formula & symmetry & functional & volume [Å³/atom] & experiment \\
\hline
ordered In₀.₅Ga₀.₅Sb & Cm & GGA-PBEsol & 31.6 & - \\
WAu & Pm-3m & LDA & 16.1 & - \\
Hf₃Ni₂Si₃ & Cmcm & SevenNet-l3i5 (machine-learned potential) & 15.3 & volume 15.35 Å³/atom (diffraction) \\
Ti₃CN₂ & P-3m1 & GGA-PBEsol & 9.5 & - \\
Al3GaP4 & P-43m & r²SCAN & 20.5 & - \\
Ba₂Pd₄BiAs₃ & I4mm & r²SCAN & 23.8 & - \\
alpha-sodium azide & - & GGA-PBEsol & 14.5 & - \\
ordered WS₁.₅Se₀.₅ & Pm & rev-vdW-DF2 & 18.7 & - \\
vacancy-ordered double perovskite rubidium hexaiodoplatinate(IV) & - & GGA-PBEsol & 38.4 & volume 39.20 Å³/atom (diffraction) \\
LuTaO4 & Pc & PET-MAD-S 1.6 (machine-learned potential) & 12.1 & LuTaO4 (P2/c): volume 11.92 Å³/atom (diffraction) \\
alpha-elemental bismuth & - & GGA-PBE & 36.8 & volume 35.07 Å³/atom (78 K, diffraction) \\
Ga₂Te₂Se & Cc & MACE-MPA-0 (machine-learned potential) & 31.1 & - \\